Simulation summary

Q: What does PET-MAD-S 1.6 (machine-learned potential) give for La$_{3}$RhAu [Cmcm]?
A: The volume is 29 Å³ per atom.

Q: What does r²SCAN give for La$_{2}$Ni$_{3}$Si$_{2}$ [C2/m]?
A: The volume is 18 Å³ per atom.
Experimentally, La2Ni3Si2 (P21/c) has a volume of 18.65 Å³/atom (293 K, diffraction).

Task: estimate the PBEsol result for SiSO [I212121].
Answer: volume 18 Å³ per atom

Q: What does r2SCAN+rVV10 give for Nb2Co2GaSb [I-42d]?
A: The volume is 16 Å³ per atom.

Q: What does PBEsol give for Ca$_{8}$RhAg$_{2}$ [C2/m]?
A: The volume is 29 Å³ per atom.

Q: What does PBEsol give for Cd$_{4}$ZnSTeSe$_{3}$ [C2]?
A: The volume is 27 Å³ per atom.

Q: What does r2SCAN+D3(BJ)-ATM give for BaSO4 [Pnma]?
A: The volume is 14 Å³ per atom.
In the lab, BaSO4 (Pnma) shows a volume of 14.45 Å³/atom (diffraction).

Q: What does PBEsol give for BaSiF$_{6}$ [Fm$\bar{3}$m]?
A: The volume is 19 Å³ per atom.
Experiment gives BaSiF6 (R-3m) a volume of 13.08 Å³/atom (diffraction).

Q: What does PBEsol give for CdZnSn$_{2}$Sb$_{4}$ [Ama2]?
A: The volume is 33 Å³ per atom.

Task: estimate the SevenNet-0 (machine-learned potential) result for SrPtSn3 [Fmm2].
Answer: volume 27 Å³ per atom

Q: What does PET-OMat-S (machine-learned potential) give for MgSc6Sn [P-6m2]?
A: The volume is 23 Å³ per atom.

Task: estimate the PBEsol result for C40 VSi$_{2}$ [P6$_{4}$22].
Answer: volume 12 Å³ per atom
Experimentally, it has a volume of 12.82 Å³/atom (diffraction).

Task: estimate the r²SCAN result for AlTaO$_{4}$ [P2/c].
Answer: volume 10 Å³ per atom
As measured, AlTaO4 (C2/m) has a volume of 11.73 Å³/atom (diffraction).

Task: estimate the BEEF-vdW result for NbPt3 [Pmmn].
Answer: volume 16 Å³ per atom
Experiment gives NbPt3 (P21/m) a volume of 15.35 Å³/atom (diffraction).

Task: estimate the r²SCAN result for chalcopyrite ZnSiN$_{2}$.
Answer: volume 10 Å³ per atom

Q: What does HSE06 give for MgZn$_{2}$F$_{6}$ [P$\bar{3}$1m]?
A: The volume is 11 Å³ per atom.

Task: estimate the HSE06 result for In$_{3}$S$_{4}$ [Fd$\bar{3}$m].
Answer: volume 24 Å³ per atom
In experiments on it, the volume is 22.02 Å³/atom (diffraction).

Q: What does MS0 give for WPt2Si3 [Pmc21]?
A: The volume is 15 Å³ per atom.

Task: estimate the PET-OMAD-S (machine-learned potential) result for Nb$_{2}$MoAl$_{2}$ [P$\bar{1}$].
Answer: volume 16 Å³ per atom

Task: estimate the SevenNet-0 (machine-learned potential) result for CrTi2ZrN4 [R3m].
Answer: volume 10 Å³ per atom

Q: What does rev-vdW-DF2 give for 1T-SnSSe?
A: The volume is 25 Å³ per atom.

Task: estimate the PET-OMAD-S (machine-learned potential) result for Cs₂La₂SSeTe₂ [Pm].
Answer: volume 37 Å³ per atom

Task: estimate the r²SCAN result for Mg3CdS3Se [Pmmm].
Answer: volume 19 Å³ per atom

Task: estimate the GFN1-xTB (tight binding) result for Ga$_{2}$PAs [P4/mmm].
Answer: volume 19 Å³ per atom